NaLiTe (Pnma): calculated and measured properties

Volume: experiment: 25.07 Å³/atom (diffraction) | calculated: DFT (r2SCAN) 24.5 Å³/atom; DFT (PBE) 24.79 Å³/atom; DFT (PBEsol) 23.95 Å³/atom; hybrid DFT (HSE06) 24.36 Å³/atom; HSEsol 23.78 Å³/atom; r2SCAN+SOC 24.52 Å³/atom; MACE-MPA-0 (machine-learned potential) 24.71 Å³/atom; DFT-LDA 22.81 Å³/atom; PET-MAD-S 1.6 (machine-learned potential) 24.43 Å³/atom; HSE06+D3 22.01 Å³/atom; PET-OMat-S (machine-learned potential) 24.76 Å³/atom; PBE0 24.35 Å³/atom; GAM 26.55 Å³/atom; vdW-DF-cx 24.57 Å³/atom